DFT results

Crystal; Symmetry; Case; experiment; Theory; Remark; Result
Sb2TiFeO6; Pmm2; -; -; r2SCAN; not the ground state; computed band gap 0.00 eV
ScB5N6; P3m1; -; -; MACE-MPA-0 (machine-learned potential); -; "elastic constant C11 577.0 GPa; elastic constant C12 151.5 GPa; elastic constant C13 143.3 GPa; elastic constant C33 608.6 GPa; elastic constant C44 -192.1 GPa"
NiZrGe2Si2; F222; -; -; PBE; -; volume 15.9 Å³/atom
GeBiGaTe4; I-4m2; -; -; PET-OMat-S (machine-learned potential); without LO-TO splitting; highest zone-center phonon frequency 184 cm-1
Zn2CuAs2O8; P-1; biaxial ε∥ = +2.25%, (010) plane; -; PBEsol; -; "largest spin moment on one atom 0.594 μB; energy relative to the unstrained cell 4.521 meV/atom; mean in-plane stress, positive in tension 2.788 GPa"
Co7Ti4Ge6; Im-3m; at a pressure of 1.5 GPa; -; r2SCAN; -; density of states within about 0.4 eV of the Fermi level 0.533 states/eV per atom
beta-tin; -; +1% biaxial strain parallel to (110), zero out-of-plane strain; unstrained Sn (I41/amd): band gap 0 eV (a metal, no gap); PBEsol; -; computed band gap 0.00 eV
TiTa5C6; Cmmm; -; -; PBE; -; computed band gap 0.00 eV
yttrium orthoaluminate; I4/mcm; -; YAlO3 (perovskite, Pnma): formation enthalpy -1813.4 kJ/mol (298 K); SevenNet-l3i5 (machine-learned potential); -; formation energy -3.27 eV/atom
MgLa6Al; P4/mmm; +3% uniaxial strain along [001]; -; PBEsol; -; volume 30.7 Å³/atom
NbTaY2O8; C222; at a pressure of 3 GPa; -; HSE06@PBE; -; computed band gap 4.05 eV
Ge3SiO8; C2; biaxial ε∥ = -0.8%, (010) plane; -; PBE; -; "lowest optical phonon at the zone centre (negative if imaginary) 65.81 cm⁻¹; mean electronic relative permittivity 2.727; long-wavelength refractive index (mean over directions) 1.651"
GaInO3; R3c; -; GaInO3 (P63/mmc): volume 11.42 Å³/atom (diffraction); AM05; -; volume 11.2 Å³/atom
NbMn3Li2O8; C2/m; -; -; PBE; -; volume 11.1 Å³/atom
ZrAl2SrO6; R32; -; -; MACE-MPA-0+D3(BJ) (machine-learned potential); without LO-TO splitting; highest zone-center phonon frequency 789 cm-1
AlIn3N3Sb; Pmm2; -; -; PBEsol; -; density of states within about 0.2 eV of the Fermi level 0.144 states/eV per atom